Calculated properties

When C34H54Se2 in P-1 is calculated with LDA, the hole effective mass mh* harmonically averaged over directions is 3.345 m₀.
When NpCu4Al8 in I4/mmm (+1.5% isotropic strain within the (001) plane) is calculated with PET-OMat-S (machine-learned potential), the volume is 16 Å³/atom.
When In3Ga4P6As in R3m is calculated with LDA, the calculated minimum direct energy gap is 0.578 eV.
We ran SevenNet-l3i5 (machine-learned potential) on PbBe2ZnSe4 in Pm and found that its frequency of the lowest Γ-point optical mode (negative values denote imaginary frequencies) is 13.27 cm^-1.
When Pt3AgAu in Cm (R3m-ordered) is calculated with EAM (force field), the volume is 16 Å³/atom.
We ran vdW-DF-cx on Ti3Cu2Al in P4/mmm (remark: doubtful: it includes the strain energy of another functional's geometry) and found that its formation energy is -0.2 eV/atom.
We ran HSE06 on Sc2Rh4Pd2B in I4/mmm and found that its average DOS within approximately ±0.2 eV of the Fermi level is 0.693 states/eV per atom.
We ran r²SCAN on Sc2Mn4SiGeC2 in Amm2 (applied [100]–[001] shear of +6.75%) and found that its magnetic moment is 0.7 μB per atom.
When Hf2V2C3N in R-3m is calculated with PET-MAD-S 1.6 (machine-learned potential), the C44 is 192.6 GPa, the ν (Hill average) is 0.196, the polycrystalline longitudinal sound velocity is 6.862 km s⁻¹, the aggregate shear-wave velocity VS is 4.220 km s⁻¹ and the Debye temperature from elastic wave velocities is 632.3 K.
We ran HSE06 on Cu2GeSe3 in Cc (+1% uniaxial strain along [100]) and found that its calculated band-gap energy is 0.4 eV. As measured, unstrained Cu2GeSe3 (Cc) has a band gap of 0.81 eV (300 K, optical absorption edge).
When MgCdZn4Te6 in Cm is calculated with PBEsol, the formation energy is -0.5 eV/atom.
We ran PET-OMat-S (machine-learned potential) on FeCu2 in P21/m (remark: not the ground state) and found that its Debye temperature from elastic wave velocities is 381.9 K.
When NaSnAs in P6_3mc is calculated with PBEsol (remark: doubtful: the gap is so narrow that the bands may be inverted), the hole effective mass mh* harmonically averaged over directions is 0.350 m₀.
When ScNi2Ga7 in I4/mmm is calculated with SevenNet-0 (machine-learned potential), the C44 is 16.47 GPa, the ν (Hill average) is 0.387, the polycrystalline longitudinal sound velocity is 3.977 km s⁻¹, the aggregate shear-wave velocity VS is 1.705 km s⁻¹ and the Debye temperature from elastic wave velocities is 226.9 K.
When TaNb2Mo2W6 in Cm (-1% isotropic strain within the (100) plane) is calculated with HSE03, the calculated band-gap energy is 0.0 eV.
When PbMoSe3Te in Pm is calculated with rev-vdW-DF2, the volume is 26 Å³/atom.
We ran PBEsol on AlBN2 in P-4m2 (-3% isotropic strain within the (110) plane) and found that its strain perpendicular to the (110) plane is 2.508 %.
We ran HSE06 on GdAgOSe in P4/nmm (on the lattice of LaAgOSe) and found that its calculated band-gap energy is 1.8 eV.
When TiTe in P-6m2 is calculated with LDA, the formation energy is -0.8 eV/atom.
When TaTi2SiC4 in P3m1 (-4.5% biaxial strain in the (10-10) plane) is calculated with HSE06, the volume is 12 Å³/atom.
We ran PBEsol on VFe2Ni5 in I4/mmm (remark: doubtful) and found that its D_calc is 8.761 g/cc, its mean distance to the closest neighbouring atom is 2.458 angstrom, its unit-cell parameter a is 4.917 angstrom, its lattice constant c is 7.152 angstrom and its average V-site bond length (12 nearest neighbors) is 2.482 angstrom.
We ran r2SCAN+D3(BJ) on C4H8N2Te4 in C2/m and found that its formation energy is 0.1 eV/atom.
We ran r²SCAN on Mn2SSe in I41/amd (remark: not the ground state) and found that its magnetic moment is 2.5 μB per atom.
When SbSeBr in P3m1 is calculated with HSE06+D3, the calculated band-gap energy is 1.4 eV. In the lab, SbSeBr (SbSI type, Pnma) shows a band gap of 1.84 eV.
When AgSnSb in P3m1 (under biaxial strain of +1% in the (0001) plane, other dimensions fixed) is calculated with WC, the average DOS within approximately ±0.2 eV of the Fermi level is 0.473 states/eV per atom and the mean Fermi speed is 8.307 10⁵ m/s.
When CaCrCoC2 in I-4m2 (spins 120° spiral) is calculated with PBEsol, the calculated band-gap energy is 0.0 eV.
We ran SevenNet-l3i5 (machine-learned potential) on V3Cr2 in I4/mmm and found that its volume is 13 Å³/atom.
When Mn3FePt4 in P4/mmm is calculated with LDA (remark: not the ground state; doubtful: the cell isn't fully relaxed), the magnetic moment is 1.1 μB per atom.
We ran HSE06 on Cs2BeSi in Cmcm and found that its electron effective mass m* is 0.55 m₀.
We ran rMS-RPBEl on Zr2Si in I4/mcm (+1.5% strain along [001], no Poisson relaxation) and found that its calculated band-gap energy is 0.0 eV. When unstrained Zr2Si (tetragonal, I4/mcm) is measured, the band gap is 0 eV (metallic, no gap).
When BaTiO3 in Amm2 is calculated with vdW-DF-C09, the electron effective mass m* is 0.65 m₀. In experiments on BaTiO3 (P4mm), the electron mass is 6.5 m_e.
When RuZrVN2 in R3m (with the lattice vectors of RuZrNbN2) is calculated with LDA, the magnetic moment is 0.2 μB per atom.